DFT results

When Mg5LaY2(100) in I4/mmm (13.2-Å-thick slab) is calculated with r2SCAN, the mean distance to the closest neighbouring atom is 3.195 Å, the film thickness t from the outermost nuclear positions is 10.88 Å and the shortest interatomic distance d_min is 3.101 Å. When the point defect Se_S in BeAg2GeS4 in I-4 (doped with 3.12% selenium) is calculated with HSE06, the unit-cell parameter a is 5.683 Å, the c is 9.896 Å, the ⟨d_NN⟩ (dopant site, 4-fold coordination) is 2.472 Å and the per-atom volume change ΔV/V_0 is 0.480 %. When the (001) surface of Au4Si in C2221 (7.8 Å film) is calculated with HSE12s, the density of states within about 0.2 eV of the Fermi energy is 0.285 states/eV per atom. We ran SevenNet-l3i5 (machine-learned potential) on the (001) surface of AuAl8 in I4/mmm (6.0 Å film) and found that its surface energy σ is 0.71 J m-2. When the neutral point defect Mo_i in W3MoS2Se6 in P-6m2 (36 atoms/cell) is calculated with r²SCAN+rVV10, the largest displacement of a host atom is 1.040 Å. We ran HISS on Mo4AlS8 in I-4m2 and found that its largest on-site spin moment is 0.219 μ_B. When the (100) surface of ZrMoGe in Pnma (14.0 Å film) is calculated with HSE06, the vacuum work function is 2.88 eV. We ran rSCAN on the point defect Cl_S (site 1 of 3) in NbW3S3Se5 in P3m1 (sublattice concentration 1/9) and found that its density of states within about 0.4 eV of the Fermi energy is 0.311 states/eV per atom. When Pt3Zn2(0001) in R-3m (10.6-Å-thick slab) is calculated with PBEsol, the surface energy σ is 1.27 J m-2. We ran rVV10 on a two-dimensional (2D) nanosheet of CaO4Cl2 in Ccce (2L) and found that its m_e* is 0.69 m₀. We ran r2SCAN on the neutral point defect V_Te (site 1 of 3) in Mg2Cd2SeTe3 in C2 (32 atoms/cell) and found that its calculated width of the largest electronic gap close to E_F is 1.851 eV and its calculated gap between the highest occupied and lowest unoccupied levels is 1.851 eV. When La2Y2AlGa3 in P-4m2 is calculated with MGGAC, the density of states within about 0.4 eV of the Fermi energy is 0.387 states/eV per atom. We ran r2SCAN on MgAuO2 in Cmmm (remark: doubtful: two programs disagree under PBEsol) and found that its mean distance to the closest neighbouring atom is 2.054 Å, its lattice parameter b is 11.22 Å and its mean interatomic distance between gold and its 2 nearest neighbouring atoms is 2.058 Å. When the (010) surface of In5N2P3 in Cm (3.9 Å film) is calculated with r²SCAN+D4 (remark: doubtful: it includes the strain energy of another functional's geometry), the surface energy σ is 0.73 J m-2. When the neutral point defect V_Mo (next to 6 S) in TiMo3S6Se2 in Pmm2 (24-atom supercell, elemental reference states) is calculated with r2SCAN (remark: doubtful: it includes the strain energy of another functional's geometry), the formation energy is 4.48 eV. When La3Ga5SnO14 in P321 is calculated with MACE-MPA-0 (machine-learned potential), the volume per atom is 13.7 A^3/atom. As measured, it has a volume of 13.19 Å³/atom (diffraction). We ran PBEsol on cubic strontium stannate in Pm-3m and found that its incompressibility is 158 GPa. When ZnFePO5 in P-1 is calculated with AM05, the largest on-site spin moment is 3.741 μ_B. When the point defect In_Ge in dicobalt germanide in P4/nmm (sublattice concentration 1/8) is calculated with r2SCAN, the density of states within about 0.4 eV of the Fermi energy is 0.773 states/eV per atom, the DOS spin polarization near E_F is -44.41 %, the total magnetic moment per cell is 21.94 μ_B and the largest on-site spin moment is 1.601 μ_B. When the point defect Ba_Cs in CsKCl2F2 in I4mm (sublattice concentration 1/5) is calculated with PBEsol, the substitution energy is -3.36 eV. We ran PET-OMat-S+D3(BJ) (machine-learned potential) on In2Ga4Te3SSe2 in Cm and found that its incompressibility is 23 GPa. We ran MACE-MPA-0 (machine-learned potential) on HfTiMo2N2 in Imma and found that its VRH shear modulus G is 110.7 GPa, its Young's modulus (Voigt–Reuss–Hill average) is 289.3 GPa, its max. Γ phonon freq. (computed cell) is 569.3 1/cm, its excess enthalpy over a mechanical mixture of P4/nmm HfMoN and P4/nmm TiMoN is 9.248 meV per atom, its Hill-averaged Poisson ratio is 0.307 and its polycrystalline longitudinal elastic wave velocity v_l is 6.346 km/s. When Zn substituting for Si in Co3Si in P63/mmc (1 in 6) is calculated with PBEsol+DMFT, the maximum long-time d-shell magnetic moment in the paramagnetic phase is 0.450 μ_B and the maximum instantaneous local moment of a d shell is 1.487 μ_B. When a neutral S vacancy (next to 2 Mo and 1 Nb) in NbMoS2Se2 in Pmm2 (24-atom cell) is calculated with GFN1-xTB (tight binding), the density of states within about 0.4 eV of the Fermi energy is 0.885 states/eV per atom. When the neutral point defect V_N (next to 1 Al, 4 Sc and 1 Y) in Y3Sc4AlN8 in P2 (32 atoms/cell) is calculated with r2SCAN, the average nearest-neighbor outward relaxation at the defect site is 0.086 Å and the largest displacement of a host atom is 0.190 Å. We ran PBEsol+DMFT on spinel GeCu2O4 and found that its maximum long-time d-shell magnetic moment in the paramagnetic phase is 0.857 μ_B and its maximum instantaneous local moment of a d shell is 0.940 μ_B. When Co substituting for Nb (5-fold site) in gamma-Nb4N3 in I4/mmm (1 in 20) is calculated with PET-OMat-S (machine-learned potential), the substitution energy is 2.15 eV. When Lu2TlF7 in Cmmm is calculated with PBEsol, the volume per atom is 16.2 A^3/atom. We ran r2SCAN on the point defect Pt_Au (next to 8 Au and 4 Cu) in Au4Cu in I4/mmm (sublattice concentration 1/20) (remark: doubtful: the k-mesh, or the interpolation on it, may be too coarse) and found that its density of states within about 0.4 eV of the Fermi energy is 0.255 states/eV per atom. We ran HSE06 on the neutral point defect V_Cu (4-fold site) in Ca2Cu3ZnGe4 in P-4m2 (30-atom supercell, elemental reference states) (remark: doubtful: it includes the strain energy of another functional's geometry) and found that its formation energy is 1.33 eV. We ran MACE-MPA-0 (machine-learned potential) on Ca2Zn3Al in Cm and found that its minimum optical phonon frequency ω_min at the Γ point (imaginary modes negative) is 68.60 1/cm. When HfCrP(10-10) in P-62m (11.4-Å-thick slab) is calculated with PET-OMat-S (machine-learned potential), the surface energy σ is 2.17 J m-2.